GaH2P3O10 (P21/c): theory against experiment

Volume
- expt.: 11.26 Å³/atom (diffraction)
- calculated, r²SCAN: 11.33 Å³/atom